Simulation summary

- Rh6Mg2C (Fm-3m): rev-vdW-DF2 atomic volume 13.8 Å³/atom
- BaMg2Zn2 (I4/mmm): MS-B86bl ΔEf -0.13 eV per atom
- Al2Ga3Lu (P-3m1): r2SCAN density 6.816 g/cm3, mean distance to the closest neighbouring atom 2.723 Å, unit cell dimension a 4.497 Å, unit-cell parameter c 6.093 Å, average of the 14 shortest interatomic distances from the Lu site 3.087 Å
- Bi2MgSr2 (Cmc2_1): r2SCAN0 calculated Eg^dir 1.884 eV
- FeV3Nb2 (R-3m): SevenNet-l3i5 (machine-learned potential) lowest optical-branch frequency at the BZ center (negative for an imaginary mode) 98.89 cm⁻¹
- InNi3 (Pm-3m): rVV10 magnetic moment 0.18 Bohr magnetons per atom
- PtSnHfSe6 (R3), +1.2% biaxial strain in the (0001) plane: r2SCAN+D3(BJ) unit cell dimension a 6.552 Å, unit-cell parameter c 18.25 Å, density 7.093 g/cm3, mean distance to the closest neighbouring atom 2.573 Å, minimum first-shell distance around Pt 2.535 Å, longest Pt bond length in the first coordination shell 2.536 Å
- Ca2ScAg3 (P4/mmm): HSE06 ΔEf -0.25 eV per atom
- Ti2TaN3 (I4/mmm): PET-OMAD-S (machine-learned potential) atomic volume 9.7 Å³/atom
- IrV2C (R3m), -0.5% uniaxial strain along [11-20]: PET-OMat-S (machine-learned potential) lowest optical-branch frequency at the BZ center (negative for an imaginary mode) 121.2 cm⁻¹
- SnAu2MgCa (F222): r2SCAN atomic volume 23.0 Å³/atom
- ordered KI0.25Cl0.25Br0.5 (I-4): PBEsol (remark: without LO-TO splitting) top zone-centre optical mode 145 cm⁻¹
- SnSrK2Te4 (I-42m): MS1 calculated band gap 1.41 eV
- Ni5Pd (R32): SevenNet-l3i5 (machine-learned potential) polycrystalline shear modulus in the Voigt-Reuss-Hill approximation 62.80 GPa, modulus of elasticity (Hill average) 170.4 GPa, elastic constant C11 280.0 GPa, elastic constant C12 164.7 GPa, elastic constant C13 140.2 GPa, elastic constant C33 339.8 GPa
- ZnCu2I4 (P-42m): DD-RSH-CAM calculated band gap 3.80 eV [experiment: ZnCu2I4 (I-42m): band gap = 3.1 eV (film, optical absorption)]
- Pt2P3N (P21), -1.5% uniaxial strain along [010]: MACE-MPA-0 (machine-learned potential) lowest optical-branch frequency at the BZ center (negative for an imaginary mode) 91.86 cm⁻¹
- Pt5ZrSb (P4/mmm): PET-MAD-S 1.6 (machine-learned potential) (remark: without LO-TO splitting) top zone-centre optical mode 202 cm⁻¹
- ordered In0.75Ga0.25Sb0.25As0.75 (Amm2): SOGGA11 K0 55 GPa
- BaYNO (P4/mmm): BLYP ΔEf -2.11 eV per atom
- Co3Zn (P-6m2): HSE12 electronic density of states near the Fermi level (within about 0.2 eV) 0.322 states/eV per atom, spin polarisation of the electronic states near the Fermi level -37.34 %, largest single-site spin moment (m_max) 2.252 μB
- ordered AgGaS0.5Se1.5 (C2), +1.6% biaxial strain in the (001) plane: N12 elastic strain energy 2.706 meV per atom, half-trace of the in-plane stress tensor (compression negative) 1.259 GPa
- A15 AuTa3 (Pm-3n), +0.5% biaxial strain in the (001) plane: r2SCAN+SOC atomic volume 17.8 Å³/atom [experiment: unstrained AuTa3 (Pm-3n): volume = 17.78 Å³/atom (diffraction)]
- V2WS6 (R-3): r2SCAN+rVV10 elastic constant C33 44.61 GPa, elastic constant C44 15.64 GPa, Poisson's ratio from the Hill-averaged bulk and shear moduli 0.210
- SrGe3Si (I4mm): BLYP electronic density of states near the Fermi level (within about 0.2 eV) 0.457 states/eV per atom